Simulation summary

Task: estimate the PET-MAD-S 1.6 (machine-learned potential) result for Ta8Hg [I4/mmm].
Answer: volume per atom 18.2 Å³/atom

Task: estimate the GGA-PBEsol result for Bi1 In4 Sb3 [Amm2].
Answer: volume per atom 35.5 Å³/atom

Q: What does rev-vdW-DF2 give for Ge1 S1 Sc2 [R-3m]?
A: The volume per atom is 19.1 Å³/atom.

Q: What does rigid-ion Morse (force field) give for O4 Ti1 Zr1 [C2] (remark: doubtful)?
A: The volume per atom is 12.9 Å³/atom.

Task: estimate the optPBE-vdW result for Rh6Cu3Sn2Si [Immm].
Answer: volume per atom 14.4 Å³/atom

Q: What does HSE06+D3 give for Se [P3221]?
A: The volume per atom is 31.1 Å³/atom.
Experimentally, Se (P21/c) has a volume of 30.28 Å³/atom (diffraction).

Task: estimate the GFN1-xTB (tight binding) result for Ga3AlP4 [R3m].
Answer: volume per atom 22.2 Å³/atom

Q: What does r²SCAN give for As1 S2 Y3 [P-3m1]?
A: The volume per atom is 22.3 Å³/atom.

Task: estimate the GGA-PBEsol result for Al1 N3 Sc2 [C2/m].
Answer: volume per atom 10.3 Å³/atom

Q: What does r²SCAN give for Ag1 La1 Mg1 Si2 [F222]?
A: The volume per atom is 20.4 Å³/atom.

Q: What does PET-OMAD-S (machine-learned potential) give for Mg1 Pb2 S2 Se1 [I4/mmm] (under an applied pressure of 8 GPa)?
A: The volume per atom is 21.4 Å³/atom.

Q: What does SCAN give for Au1 Ni2 Si1 [P4/mmm]?
A: The volume per atom is 12.1 Å³/atom.